First-principles data

monoclinic P3 S4 Sc8 (C2/m), neutral P vacancy (site 2 of 2), supercell of 30 atoms
functional: DFT-LDA
density of states within about 0.4 eV of the Fermi level: 0.485 states/eV per atom

monoclinic Al2 Cu4 Sr3 (C2/m)
functional: AM05
density of states within about 0.4 eV of the Fermi level: 0.519 states/eV per atom

monoclinic Mg1 Se5 Sn4 (C2/m), I replacing Se (site 2 of 3), 1-in-15 replacement
functional: DFT (PBEsol)
density of states within about 0.4 eV of the Fermi level: 0.161 states/eV per atom

SnPtGe (F-43m), neutral Sn vacancy, 24-atom cell
functional: MS-B86bl
density of states within about 0.4 eV of the Fermi level: 0.352 states/eV per atom

orthorhombic Ga1 Mn4 V3 (Pmmm), Pb replacing Ga, 1-in-4 replacement
functional: DFT (PBEsol)
density of states within about 0.4 eV of the Fermi level: 0.675 states/eV per atom
spin polarisation near the Fermi level: -39.95 %
net spin moment of the cell: 6.189 μB
largest spin moment on one atom: 0.835 μB

tetragonal Au3 Ca1 Y2 (P4/mmm)
functional: r²SCAN+rVV10
density of states within about 0.4 eV of the Fermi level: 0.550 states/eV per atom

tetragonal Al1 Cu2 Pt1 (I-4m2), neutral antisite Cu on the Pt sublattice, supercell of 32 atoms
functional: HSE06 hybrid DFT
density of states within about 0.4 eV of the Fermi level: 0.276 states/eV per atom

triclinic Cu3 Nb2 O8 (P-1)
functional: AM05
remark: not the ground state
density of states within about 0.4 eV of the Fermi level: 0.420 states/eV per atom
spin polarisation near the Fermi level: -12.30 %
largest spin moment on one atom: 0.477 μB
expt.: ordered moment = 0.69 μB (triclinic, polar helicoidal magnetic phase, powder, for Cu, 1.6 K)

Co3Ni3Cu4 (P3m1), Zn substituting for Ni (next to 6 Co and 6 Ni), 11.1% Zn
functional: BEEF-vdW
density of states within about 0.4 eV of the Fermi level: 0.838 states/eV per atom
spin polarisation near the Fermi level: -46.53 %
net spin moment of the cell: 16.79 μB
largest spin moment on one atom: 1.652 μB

monoclinic Ag1 Ba4 Ge1 (C2/c)
functional: HSE06 hybrid DFT
density of states within about 0.4 eV of the Fermi level: 0.734 states/eV per atom

orthorhombic Bi1 In5 Mg2 (Pbam), neutral Mg vacancy, supercell of 32 atoms
functional: DFT-LDA
density of states within about 0.4 eV of the Fermi level: 0.447 states/eV per atom

Hf3MnRu2 (P4/mmm)
functional: DFT (PBEsol)
density of states within about 0.4 eV of the Fermi level: 0.589 states/eV per atom
spin polarisation near the Fermi level: -21.81 %
largest spin moment on one atom: 0.402 μB

tetragonal Bi2 Cs2 Lu2 S1 (I4/mmm), neutral Cs vacancy, supercell of 35 atoms
functional: rMS-RPBEl
density of states within about 0.4 eV of the Fermi level: 0.306 states/eV per atom

rhombohedral Co3 Cu3 S8 (R-3m), neutral Co vacancy, supercell of 28 atoms
functional: HSE06 hybrid DFT
density of states within about 0.4 eV of the Fermi level: 0.320 states/eV per atom

orthorhombic Ni5 Ta1 (Cmmm)
functional: WC
density of states within about 0.4 eV of the Fermi level: 0.899 states/eV per atom

tetragonal Co2 Ga1 Ir2 Ti2 Zn1 (P-4m2), Sc replacing Ti (site 2 of 2), 1-in-8 replacement
functional: r2SCAN meta-GGA
density of states within about 0.4 eV of the Fermi level: 0.358 states/eV per atom
spin polarisation near the Fermi level: 40.64 %
net spin moment of the cell: 3.821 μB
largest spin moment on one atom: 1.061 μB

monoclinic Cu5 Pd6 V1 (C2/m), Ag replacing Cu (site 3 of 3), 1-in-15 replacement
functional: DFT (PBEsol)
density of states within about 0.4 eV of the Fermi level: 0.642 states/eV per atom

rhombohedral Ba2 Cu1 Pt1 (R3m), Zr replacing Ba (site 1 of 2), 1-in-14 replacement
functional: r2SCAN meta-GGA
density of states within about 0.4 eV of the Fermi level: 0.731 states/eV per atom

rhombohedral C1 Ge1 Si12 (R3m), In replacing Ge, 1-in-4 replacement
functional: r2SCAN meta-GGA
density of states within about 0.4 eV of the Fermi level: 0.073 states/eV per atom

hexagonal Nb1 Se2 (P6_3/mmc), W replacing Nb (site 1 of 2), dopant: W, 25%
functional: MS2
density of states within about 0.4 eV of the Fermi level: 0.560 states/eV per atom

tetragonal Ga2 La2 Sn1 (P4/mbm), Cd replacing Sn, 1-in-6 replacement
functional: r²SCAN+SOC
density of states within about 0.4 eV of the Fermi level: 0.562 states/eV per atom

Ta15PbW16 (I4mm)
functional: r²SCAN+SOC
density of states within about 0.4 eV of the Fermi level: 0.680 states/eV per atom

Nb14VSn (P4/mmm), neutral Nb vacancy (site 2 of 5), 32-atom cell
functional: vdW-DF2
density of states within about 0.4 eV of the Fermi level: 1.128 states/eV per atom

tetragonal Ga5 Ir1 Ti1 (P4/mmm)
functional: HSE06 hybrid DFT
density of states within about 0.4 eV of the Fermi level: 0.336 states/eV per atom